Task: estimate the PW91 result for the (101) surface plane of copper monoxide (CuO) [P4_2/mmc] (d_slab = 5.1 Å).
Answer: N(E) within ~0.2 eV of EF 0.708 states/eV per atom

Q: What does PBE0@PBE give for the (001) surface of cotunnite-type ZrO2 [Pnma] (6.5 Å film)?
A: The calculated direct band gap is 6.452 eV.
In the lab, bulk ZrO2 (monoclinic, P21/c) shows a smallest direct gap of 5.3 eV (electron energy loss spectroscopy).

Task: estimate the PBEsol result for a (10-10) film of NiCdSn2 (about 7 Å thick (on the ordered crystal's own axes), with Pb for the outermost Sn).
Answer: mean distance to the closest neighbouring atom 2.614 Å, thickness t measured between outermost atomic centres 6.298 Å and distance from a substituent to the closest unsubstituted atom of the slab 2.629 Å

Q: What does PBE give for Cs2HF [R-3m]?
A: The a is 4.413 Å, the lattice parameter c is 21.72 Å, the theoretical density is 3.886 g/cm^3, the mean distance to the closest neighbouring atom is 3.103 Å and the shortest interatomic contact is 3.080 Å.

Q: What does PBE give for Mn_Ir in intermetallic IrGa3 [P4_2/mnm] (doped with 12.5% manganese)?
A: The N(E) within ~0.4 eV of EF is 0.294 states/eV per atom.

Task: estimate the r2SCAN result for 4H-germanium(10-10) surface [P6_3/mmc] (13.9 Å slab, dangling bonds saturated with H).
Answer: centre-to-centre vertical distance between the film's highest and lowest atoms other than hydrogen 12.58 Å and d_min (non-H atoms only) 2.436 Å

Q: What does PBE+D3(BJ) give for BiSb3O4Br4 [I4mm]?
A: The average electron effective mass is 0.38 mₑ.

Task: estimate the PBE result for ordered Sn0.375Si0.625 [P-43m].
Answer: formation energy 0.14 eV atom⁻¹

Task: estimate the LDA result for GeSiO4 [Pmmm] (remark: doubtful: it includes the strain energy of another functional's geometry).
Answer: formation energy -2.55 eV atom⁻¹

Task: estimate the PBEsol result for As_Se in Sn2CdSeTe2 [P3m1] (site fraction 1/4) (remark: doubtful).
Answer: N(E) within ~0.4 eV of EF 0.277 states/eV per atom

Q: What does PBE+D3(BJ) give for Cl_Se (site 1 of 3) in HfSnSe3Te [P3m1] (doped with 3.7% chlorine)?
A: The a is 3.821 Å, the lattice parameter c is 12.43 Å, the average distance from the impurity site to the 3 nearest atoms is 2.820 Å and the per-atom volume change ΔV/V0 is 0.290 %.

Task: estimate the PBEsol result for ordered In0.5Ga0.5N(010) surface [Cm] (d_slab = 8.4 Å).
Answer: mean distance to the closest neighbouring atom 1.961 Å, distance between the top and bottom atomic planes of the slab 7.032 Å and shortest interatomic contact 1.850 Å

Task: estimate the SCAN result for lutetium yttrium iridium carbide (LuYIr6C4) [P6/mmm] (remark: doubtful: it includes the strain energy of another functional's geometry).
Answer: formation energy 0.11 eV atom⁻¹

Task: estimate the PBEsol result for the (010) surface plane of titanium niobium oxide (TiNbO4) [Cmmm] (d_slab = 6.7 Å).
Answer: work function 3.99 eV

Task: estimate the r2SCAN result for the (010) surface plane of scandium platinum silicide (Sc2Pt3Si2) [Pbam] (d_slab = 8.7 Å).
Answer: N(E) within ~0.2 eV of EF 0.455 states/eV per atom

Q: What does EAM (force field) give for intermetallic TiW [Pm-3m]?
A: The atomic volume is 16.6 Å^3/atom.

Q: What does PBE give for MgZn5O6 [P31m]?
A: The a is 5.694 Å and the lattice parameter c is 5.285 Å.

Q: What does PBE give for the (110) surface of LiCuH2 [I-42d] (6.0 Å film)?
A: The ionization energy is 4.26 eV.

Q: What does HSEsol give for chalcopyrite zinc germanium diphosphide [I-42d]?
A: The calculated band gap Eg is 1.86 eV.
In experiments on it, the band gap is 2.2 eV (chalcopyrite, 298 K).

Q: What does PBEsol give for the (100) surface of monoclinic AlGaO3 [C2/m] (11.8 Å film)?
A: The EA is 3.93 eV.

Q: What does PBE give for defect chalcopyrite zinc selenogallate?
A: The atomic volume is 25.0 Å^3/atom.

Task: estimate the HSE06 result for a (110) slab of indium monophosphide (InP) (film thickness ~8 Å) (remark: doubtful: this k-mesh is coarse for a metal).
Answer: work function 4.97 eV

Q: What does PET-OMAD-S (machine-learned potential) give for a two-dimensional structure of TaNbSeSTe2?
A: The mixing enthalpy ΔH_mix with respect to TaNbSe2Te2 and TaNbS2Te2 in the same 2D structure is 0.476 meV/atom.

Task: estimate the r2SCAN result for Sn_Ta in titanium tantalum niobium carbide (TiTaNbC3) [P3m1] (site fraction 1/4).
Answer: substitution energy E_sub 5.92 eV